r²SCAN+D3(BJ) run on monoclinic AlGa2In3N6 [Cm, No. 8] finished: atomic volume = 13.1 Å3/atom
vdW-DF run on rhombohedral GaIn2ScO6 [R3, No. 146] finished: atomic volume = 12.7 Å3/atom
MS2 run on L12 Co3Ta finished: atomic volume = 11.5 Å3/atom [observed: volume 12.36 Å³/atom (diffraction)]
PBEsol run on monoclinic AlGa3O6 [Cm, No. 8], P = 12 GPa finished: atomic volume = 9.6 Å3/atom
PBEsol run on InAlO3 [Pm-3m] finished: atomic volume = 10.0 Å3/atom
PET-MAD-S 1.6 (machine-learned potential) run on chalcopyrite magnesium silicon nitride finished: atomic volume = 10.6 Å3/atom
WC run on hexagonal HgKSb [P63mc, No. 186] finished: atomic volume = 38.7 Å3/atom
PBEsol run on tetragonal TiSnPb2O6 [P4/mmm, No. 123], P = 9 GPa finished: atomic volume = 12.2 Å3/atom
PET-OMAD-S (machine-learned potential) run on rhombohedral Ta2CS [R-3m, No. 166], -2.4% equibiaxial strain in (10-10) finished: atomic volume = 13.1 Å3/atom
PBE+D3(BJ) run on monoclinic Sn3MgO4 [Cm, No. 8] finished: atomic volume = 16.0 Å3/atom
PET-MAD-S 1.6+D3(BJ) (machine-learned potential) run on high quartz (silica) finished: atomic volume = 13.6 Å3/atom [observed: volume 13.23 Å³/atom (diffraction)]
PET-OMAD-S (machine-learned potential) run on rhombohedral NbTaC2 [R-3m, No. 166], +1.2% equibiaxial strain in (0001) finished: atomic volume = 11.1 Å3/atom